Cu$_2$Sn$_3$ intermetallic, (0001) film, about 8 Å thick / SG4 / average DOS within approximately ±0.2 eV of the Fermi level 0.623 states/eV per atom
tetragonal ZrTiCu intermetallic (P4/nmm), vanadium replacing Ti, 1 in 8 / HSE06 hybrid DFT / energy of substitution 0.70 eV
rhombohedral Sr$_3$Sc$_4$O$_9$ (strontium scandium oxide) (R3), Pb$_{Sc}$ (site 2 of 4), 1 in 8 / HSE06 hybrid DFT / theoretical largest gap near E$_F$ 1.933 eV / theoretical electronic gap between occupied and empty levels 0.711 eV / total spin moment m$_s$ of the cell 1 Bohr magnetons / highest spin magnetic moment among all atomic sites 0.184 Bohr magnetons
orthorhombic Sc$_2$Pt$_4$AlGe (scandium platinum aluminum germanide) (Amm2), V$_{Pt}^{×}$ (next to 1 Al, 2 Ge, 4 Pt and 4 Sc), 24-atom cell / r2SCAN meta-GGA / average displacement of first-nearest-neighbor atoms away from the defect site -0.037 Å / largest displacement of a host atom 0.214 Å
A15 Mo$_3$Ge (Pm$\bar{3}$n) / DFT (PBEsol) / average DOS within approximately ±0.4 eV of the Fermi level 0.490 states/eV per atom
tetragonal Ti$_2$RuB$_2$ (titanium ruthenium boride) (P4/mbm), (1 0 0)-oriented surface, 11.6 Å film / r2SCAN meta-GGA / work function 3.80 eV
orthorhombic Y$_2$CrFe$_3$Co$_2$C$_2$ (Fmmm) / DFT (PBEsol) / ΔE$_{mix}$ vs. P4/mmm YFe$_2$CoC and P4/mmm YCr$_2$CoC -0.468 meV/atom / Poisson's ratio (Hill) 0.283 / longitudinal sound velocity v$_l$ (polycrystalline) 6.154 km s⁻¹ / v$_t$ (polycrystal) 3.386 km s⁻¹ / θ$_D$^el 493.1 K
EuI2 (Pbca) / r2SCAN meta-GGA (remark: doubtful: it includes the strain energy of another functional's geometry) / formation energy -2.00 eV per atom [experiment: EuI2 (P21/c): formation enthalpy -574.6 kJ/mol (298 K, Knudsen effusion)]
Fe$_4$IrAl$_5$ intermetallic, (110) film, about 8 Å thick / HSE12 / average DOS within approximately ±0.2 eV of the Fermi level 0.118 states/eV per atom / spin polarization ratio near the Fermi energy 45.16 % / highest spin magnetic moment among all atomic sites 3.083 Bohr magnetons
Zn2CdO3 (Cmc21), (110) surface, 10.1 Å film / r2SCAN meta-GGA / γ$_{surf}$ 1.07 J/m^2
Cs3MgH5 (I4/mcm) / DFT (PBEsol) / theoretical largest gap near E$_F$ 2.261 eV / theoretical electronic gap between occupied and empty levels 2.261 eV
cubic Ni$_3$AuC (nickel gold carbide) (Pm$\bar{3}$m), Ni$_{Au}^{×}$, 35-atom cell / r2SCAN meta-GGA / spin polarization ratio near the Fermi energy -19.53 % / highest spin magnetic moment among all atomic sites 1.188 Bohr magnetons